Computed values

When Li2TaNbO6 [R3] (+1.5% biaxial strain in the (0001) plane, other dimensions held) is calculated with MACE-MPA-0 (machine-learned potential), the energy relative to the unstrained cell is 3.658 meV/atom and the mean in-plane stress, positive in tension is 3.417 GPa. We ran rev-vdW-DF2 on orthorhombic ordered Al$_{0.375}$Ga$_{0.625}$N [Pmm2] and found that its volume is 10.9 Å³/atom. We ran DFT (PBEsol) on MgCdZnO3 [P-3m1] (+1% biaxial strain in the (11-20) plane) and found that its calculated band gap is 0.88 eV. When AuCd [Pm-3m] (on the lattice of AuZn) is calculated with DFT (PBEsol) (remark: without LO-TO splitting), the highest zone-center phonon frequency is 198 cm-1. We ran DFT (PBE) on Ag2CuAl2 [I4/mmm] and found that its density of states within about 0.2 eV of the Fermi level is 0.194 states/eV per atom. We ran DFT (PBEsol) on orthorhombic zinc indium selenide [Aem2] (-1.2% biaxial strain in the (001) plane) (remark: doubtful) and found that its hole mass (harmonic mean over directions) is 0.210 m_e. When tetragonal Pt$_2$NCl [P$\bar{4}$m2] (+1.6% biaxial strain in the (001) plane, other dimensions held) is calculated with DFT (PBEsol) (remark: without LO-TO splitting), the highest zone-center phonon frequency is 714 cm-1. We ran DFT (PBE) on FeCoPtNi [Pmmm] and found that its longest distance from Pt to its first shell of neighbours is 2.615 Å. When hexagonal ordered W$_{0.5}$Mo$_{0.5}$PI [P$\bar{6}$m2] (at 2 GPa) is calculated with PBE+D3(BJ), the volume is 19.0 Å³/atom. When trigonal ordered In$_{1.5}$Al$_{1.5}$N$_2$P [P3m1] (at 9 GPa) is calculated with DFT (PBE), the calculated band gap is 0.00 eV. In experiments on CaO (Fm-3m), the band gap is 6.9 eV (direct, from optical data). When B1 calcia is calculated with DFT (PBE), the calculated band gap is 3.67 eV. In experiments on InAg2Li (Fm-3m), the volume is 17.72 Å³/atom (diffraction). We ran DFT (PBE) on Heusler InAg$_2$Li and found that its volume is 18.3 Å³/atom. We ran PET-OMat-S (machine-learned potential) on Pt7NiGeSi7 [Pm] and found that its volume is 15.1 Å³/atom. We ran PET-MAD-S 1.6 (machine-learned potential) on rhombohedral AlZnScO$_4$ [R3m] (-2% biaxial strain in the (0001) plane) and found that its energy relative to the unstrained cell is 8.523 meV/atom and its mean in-plane stress, positive in tension is -6.698 GPa. We ran DFT (PBEsol) on orthorhombic Pb$_3$C$_2$Ge [Imm2] and found that its volume is 22.3 Å³/atom. When AlBSb2 [Pmma] is calculated with WC (remark: doubtful: it includes the strain energy of another functional's geometry), the formation energy is 0.72 eV/atom. We ran DFT (r2SCAN) on rhombohedral Al$_2$BiLaO$_6$ [R32] and found that its calculated band gap is 3.11 eV. When LuZrPtAu3 [Cm] is calculated with revPBE, the calculated band gap is 0.00 eV. When tetragonal GeBiGaS$_4$ [I$\bar{4}$m2] (at 0.5 GPa) is calculated with PET-OMat-S (machine-learned potential), the volume is 22.1 Å³/atom. When monoclinic Ga$_5$InPAs$_5$ [Cm] is calculated with MACE-MPA-0+D3(BJ) (machine-learned potential), the volume is 23.4 Å³/atom. We ran DFT (PBE) on orthorhombic VZrSi$_2$ [Pmmm] and found that its transverse speed of sound in a polycrystal is 3.131 km/s and its elastic Debye temperature is 418.4 K. We ran DFT (r2SCAN) on monoclinic W$_3$NbGe$_2$Si$_6$ [Cm] (remark: doubtful: it includes the strain energy of another functional's geometry) and found that its formation energy is -0.23 eV/atom. When rhombohedral ordered Cd$_{0.8}$Zn$_{0.2}$O [R$\bar{3}$m] is calculated with SevenNet-l3i5 (machine-learned potential), the shear modulus (Hill average) is 37.70 GPa, the Young's modulus (Hill average) is 103.4 GPa, the elastic constant C11 is 176.1 GPa, the elastic constant C12 is 115.7 GPa, the elastic constant C13 is 103.5 GPa and the elastic constant C33 is 206.3 GPa. When cubic perovskite calcium hafnium oxide [Pm$\bar{3}$m] is calculated with GW (G₀W₀@LDA), the calculated band gap is 5.57 eV. In experiments on unstrained RuS2 (Pa-3), the smallest direct gap is 1.85 eV. We ran HSEsol on cubic ruthenium(IV) sulfide [Pa$\bar{3}$] (on the lattice of FeS2) and found that its calculated smallest direct gap is 1.995 eV. When hexagonal MoNbS$_4$ [P$\bar{6}$m2] is calculated with rev-vdW-DF2, the formation energy is -1.11 eV/atom. In the lab, RuTi (Pm-3m) at ambient pressure shows a volume of 14.47 Å³/atom (diffraction). When CsCl-type RuTi (at 3 GPa) is calculated with DFT (r2SCAN), the volume is 14.3 Å³/atom. We ran DFT (PBE) on orthorhombic ordered Hf$_{0.5}$Ti$_{0.5}$Si$_2$ [Amm2] (+1% uniaxial strain along [001]) and found that its density of states within about 0.2 eV of the Fermi level is 0.219 states/eV per atom. When orthorhombic MnMgF$_4$ [Cmmm] (+1% uniaxial strain along [010]) is calculated with DFT (PBE), the largest spin moment on one atom is 4.480 μB, the energy relative to the unstrained cell is 0.277 meV/atom and the uniaxial stress, positive in tension is 1.348 GPa. When TiO2 (phase not stated) at ambient pressure is measured, the refractive index is 2.9 (at 488 nm, 298 K). When TiO2 (rutile, P42/mnm) at ambient pressure is measured, the electronic permittivity is 7.3 (square of refractive index) and the size of the birefringence is 0.287 (mean value). We ran DFT (PBE) on TiO2 [Fd-3m] (at 1.5 GPa) and found that its lowest optical phonon at the zone centre (negative if imaginary) is -67.17 cm⁻¹, its mean electronic relative permittivity is 3.209, its long-wavelength refractive index (mean over directions) is 1.791 and its birefringence (extraordinary less ordinary index) is 0.000. We ran vdW-DF-cx on monoclinic LuLaSi$_2$O$_7$ [C2] (remark: doubtful: it includes the strain energy of another functional's geometry) and found that its formation energy is -3.28 eV/atom. When monoclinic ordered Mg$_{0.5}$Zn$_{0.5}$O [Pm] (-2% biaxial strain in the (010) plane) is calculated with DFT (PBE), the mean electron effective mass is 0.27 m_e.